## orthorhombic Ni1 Y1 [Cmcm, orthorhombic]
MS-B86bl results
volume per atom: 20.3 Å³/atom
measured: Ni1 Y1 (Pnma): volume = 20.34 Å³/atom (diffraction)

## monoclinic Cd2 O8 Zr3 [C2/m, monoclinic], -1.6% uniaxial deformation along [001]
r2SCAN results
remark: without LO-TO splitting
top zone-centre optical mode: 660 cm-1

## orthorhombic O4 Rb2 Sb1 Tl1 [Imm2, orthorhombic]
r2SCAN+D3(BJ)-ATM results
remark: without LO-TO splitting
top zone-centre optical mode: 750 cm-1

## tetragonal Cs1 Rb3 Te2 [P-4m2, tetragonal]
PBEsol results
volume per atom: 51.7 Å³/atom

## orthorhombic Pb1 Se1 Sn1 Te1 [Pmm2, orthorhombic]
HISS results
volume per atom: 31.1 Å³/atom

## tetragonal Pd5 V1 Zn1 [P4/mmm, tetragonal]
PET-OMat-S (machine-learned potential) results
Voigt–Reuss–Hill shear modulus: 57.92 GPa
E_Hill: 152.0 GPa
elastic stiffness c11: 208.9 GPa
elastic stiffness c12: 100.9 GPa
elastic stiffness c13: 113.4 GPa
elastic stiffness c33: 152.0 GPa

## tetragonal Nb3 Ni4 V1 [I4mm, tetragonal]
PET-OMat-S (machine-learned potential) results
heat of formation: -0.13 eV/atom

## monoclinic Cd1 Se2 Zn1 [Cm, monoclinic]
PET-OMAD-S (machine-learned potential) results
heat of formation: -0.61 eV/atom